Computed values

When trigonal Al₂GaIn₃N₆ (space group P3m1, trigonal) (-1.2% biaxial strain parallel to (112̄0)) is calculated with GGA-PBEsol, the strain normal to the (11-20) plane is 1.024 %.

We ran GGA-PBEsol on orthorhombic Ni₂Fe (space group Cmcm, orthorhombic) and found that its density of states within about 0.4 eV of the Fermi level is 0.932 states/eV per atom, its spin polarisation near the Fermi level is -56.57 % and its largest spin moment on one atom is 2.752 μB.

When cubic Au₃IrN (space group Pm3̄m, cubic) is calculated with r²SCAN, the density of states within about 0.2 eV of the Fermi level is 0.640 states/eV per atom.

When orthorhombic HfSnO₄ (space group Cmmm, orthorhombic) (using the SnGeO₄ cell parameters) is calculated with GLLB-SC, the computed band gap is 5.80 eV.

When monoclinic AlGaIn₂P₂As₂ (space group Pm, monoclinic) (+2.4% biaxial strain parallel to (010)) is calculated with GGA-PBE, the lattice constant a is 6.938 Å, the lattice constant b is 4.056 Å, the lattice constant c is 7.323 Å, the density is 4.337 g/cm³, the mean distance to the nearest neighbour is 2.496 Å and the shortest distance from As to its first shell of neighbours is 2.498 Å.

We ran GGA-PBEsol on monoclinic ZnHgPb₂S₄ (space group Cm, monoclinic) and found that its mean electron mass is 0.22 m_e.

We ran r²SCAN on rhombohedral ZrErC₂ (space group R3̄m, rhombohedral) and found that its energy of formation is -0.74 eV/atom.

We ran GGA-PBEsol on rhombohedral Fe₂PBr (space group R3̄m, rhombohedral) (external pressure of 6 GPa) and found that its computed band gap is 0.00 eV.

When Sr2TiPbO6 (space group I4/m) is calculated with PBE0, the computed smallest direct gap is 3.655 eV.

When GaAlN2 (space group P3m1) is calculated with PET-OMat-S (machine-learned potential), the volume is 11.2 Å³/atom.

We ran GFN1-xTB (tight binding) on zinc-blende GaN (space group F-43m) (+2.25% uniaxial strain along [001]) and found that its volume is 13.0 Å³/atom. When unstrained GaN (P63mc) is measured, the volume is 11.52 Å³/atom (diffraction).

When cubic SnCoRhMn (space group F4̄3m, cubic) (external pressure of 15 GPa) is calculated with GGA-PBEsol, the computed band gap is 0.00 eV.

When trigonal ordered Ga₀.₅Al₀.₅P (space group P3m1, trigonal) (-3% strain applied along the [112̄0] axis) is calculated with GGA-PBEsol (remark: without LO-TO splitting), the top optical phonon is 446 cm-1.

We ran r²SCAN on orthorhombic iron diphosphide (FeP₂) (space group Pnnm, orthorhombic) (using the FeAs₂ cell parameters) and found that its computed band gap is 0.52 eV. As measured, unstrained FeP2 (C18, Pnnm) has a band gap of 0.4 eV.

When CsN3 (space group P4/mmm) is calculated with GGA-PBEsol (remark: without LO-TO splitting), the top optical phonon is 2173 cm-1. As measured, CsN3 (I4/mcm) has a highest zone-centre phonon of 2022 cm⁻¹ (azide antisymmetric stretch (nu3), infrared active).

When W2B (space group I4/mcm) is calculated with revTPSS (remark: doubtful: it includes the strain energy of another functional's geometry), the energy of formation is -0.32 eV/atom. When W2B (I4/mcm) is measured, the formation enthalpy is -65.3 kJ/mol (tetragonal C16 CuAl2-type, 298 K).

When rhombohedral Ni₃Hf (space group R3̄m, rhombohedral) is calculated with r2SCAN+rVV10, the density of states within about 0.4 eV of the Fermi level is 0.251 states/eV per atom.

When FePdPt2 (space group P4/mmm) is calculated with DFT-LDA (remark: not the ground state), the net moment is 1.03 μB/atom.

We ran AM05 on HfNbCr2Mo4 (space group P4/mmm) (remark: doubtful: it includes the strain energy of another functional's geometry) and found that its energy of formation is 0.07 eV/atom.

We ran SevenNet-0+D3(BJ) (machine-learned potential) on rhombohedral Zn₅Cd₂STe₆ (space group R3m, rhombohedral) and found that its energy of formation is -0.41 eV/atom.

We ran GGA-PBEsol on orthorhombic ordered Si₀.₅Ge₀.₅O₂ (space group Pmn2₁, orthorhombic) and found that its hole mass (harmonic mean over directions) is 1.250 m_e.

We ran PET-OMAD-S (machine-learned potential) on rhombohedral AuPd (space group R3̄m, rhombohedral) (+2.4% strain applied along the [11̄00] axis) and found that its volume is 15.8 Å³/atom.

We ran rigid-ion Morse (force field) on orthorhombic ordered Sn₀.₅Ge₀.₅O₂ (space group Cmmm, orthorhombic) (+2.4% strain applied along the [010] axis) and found that its volume is 10.8 Å³/atom.

When orthorhombic MoNbN₂ (space group Pmm2, orthorhombic) (-1.2% biaxial strain parallel to (001)) is calculated with optB88-vdW, the density of states within about 0.2 eV of the Fermi level is 0.411 states/eV per atom, the energy relative to the unstrained cell is 7.465 meV/atom and the mean in-plane stress, positive in tension is -9.245 GPa.

We ran GGA-PBEsol on TaMoO4 (space group Cmmm) and found that its density is 8.342 g/cm³, its mean distance to the nearest neighbour is 1.997 Å, its lattice constant a is 6.946 Å, its lattice constant b is 6.976 Å, its lattice constant c is 2.801 Å and its mean distance from the Mo site to its 6 nearest neighbours is 2.026 Å.

When orthorhombic VMnSr₄O₈ (space group Cmmm, orthorhombic) is calculated with PBE+U, the lattice constant a is 5.573 Å, the lattice constant b is 12.47 Å and the lattice constant c is 5.573 Å.

When cubic ZnTlY₃P₄ (space group P4̄3m, cubic) (+0.8% strain applied along the [111] axis) is calculated with GGA-PBE, the mean electron mass is 0.67 m_e.

We ran MACE-MPA-0 (machine-learned potential) on corundum-type Ta₂Mg₄O₉ (space group P3̄c1, trigonal) (-2.4% biaxial strain parallel to (112̄0)) and found that its volume is 10.8 Å³/atom. Experimentally, unstrained Ta2Mg4O9 (P-3c1) has a volume of 10.82 Å³/atom (diffraction).

We ran PBE+U on orthorhombic Tl₂CoSr₂O₆ (space group Cmce, orthorhombic) and found that its volume is 15.1 Å³/atom.

We ran GGA-PBE on aluminate sodalite Al₆Ca₄O₁₂S and found that its energy of formation is -3.01 eV/atom.

We ran MACE-MPA-0+D3(BJ) (machine-learned potential) on orthorhombic SnTi₂Ba₃O₉ (space group Pmm2, orthorhombic) and found that its energy of formation is -3.02 eV/atom.

We ran MACE-MPA-0 (machine-learned potential) on PdCo3 (space group Cmmm) and found that its energy of formation is 0.10 eV/atom.